DFT results

Formula & Space group & Case & Functional & Average volume per atom [Å3/atom] & experimental value \\
\hline
Ni2AgCuAl2 & Amm2 & +1.2% biaxial strain in the (001) plane & DFT (PBEsol) & 15.2 & - \\
Ga4NP3 & P-4m2 & - & revPBE+D3(BJ) & 18.0 & - \\
2H-GaAs & - & -1.5% uniaxial strain along [11-20] & bond-order (force field) & 22.6 & unstrained GaAs (F-43m): volume 22.59 Å³/atom (diffraction) \\
KCo3F7 & C2/c & - & PBE+U & 13.3 & - \\